DFT results

Calculations on hexagonal Ta3Ti2N5 [P-6m2] with SevenNet-0 (machine-learned potential) yield a volume of 10.6 Å³ per atom.
With PET-OMat-S (machine-learned potential), we obtain for tetragonal Ca2PtNiGe2 [P-4m2] (remark: without LO-TO splitting) a highest zone-center phonon of 210 cm⁻¹.
With AM05, we obtain for Cr5Pt [Cmmm] (remark: doubtful) a magnetic moment of 0.52 μB per atom.
With mTASK, we obtain for rhombohedral Ga3Al2PAs4 [R3m] an electron effective mass of 0.20 electron masses.
With HSE, we obtain for rhombohedral CdSb2PbO6 [R3] a lowest optical phonon at the zone centre (negative if imaginary) of 50.82 cm⁻¹.
Calculations on YSAt [P21/m] with r²SCAN+D3(BJ)+SOC yield a formation energy of -1.84 eV per atom.
With M11-L, we obtain for cubic La3CaAu [Pm-3m] (remark: doubtful: the run may have ended in a false, metastable or unconverged electronic or spin state) a density of states within about 0.2 eV of the Fermi level of 1.172 states/eV per atom.
With r²SCAN, we obtain for rhombohedral ZnIn2HfO6 [R3] a volume of 12.2 Å³ per atom.
With GGA-PBEsol, we obtain for orthorhombic Ga2S3 (digallium trisulfide) [Imm2] a volume of 21.2 Å³ per atom. As measured, Ga2S3 (Cc) has a volume of 21.34 Å³/atom (294 K, diffraction).
With mBJ, we obtain for cubic BaTe (barium monotelluride) [Pm-3m] (-1% biaxial strain in the (001) plane) a calculated band gap of 1.45 eV.
Calculations on Ga2AlP2Sb [P3m1] (at 1.5 GPa) with r²SCAN yield a change in volume of -1.935 %.
Calculations on rhombohedral CdInPSe [R3m] with rev-vdW-DF2 yield a volume of 28.0 Å³ per atom.
With GGA-PBEsol, we obtain for tetragonal Ba2Al4Si3As [P-4m2] a lowest optical phonon at the zone centre (negative if imaginary) of 57.07 cm⁻¹, a resistivity from phonons at 300 K (in the basal plane) of 17.73 μΩ cm, a resistivity from phonons at 300 K (along c) of 184.8 μΩ cm, an electron-phonon coupling constant λ of 0.557 and an electrons' mean free path at 300 K of 7.522 nm.
Calculations on NbCoMo4 [Cmm2] (+1.6% biaxial strain in the (001) plane) with rVV10 yield a density of states within about 0.2 eV of the Fermi level of 0.779 states/eV per atom.
With HSE, we obtain for tetragonal MgIn2Se4 (magnesium indium selenide) [P-42m] a lattice constant a of 5.821 Å, a lattice constant c of 5.962 Å, a density of 4.685 g/cm³ and a mean distance to the nearest neighbour of 2.593 Å.
With r²SCAN, we obtain for tetragonal CuAgIn2S4 [I-4] a volume of 22.8 Å³ per atom.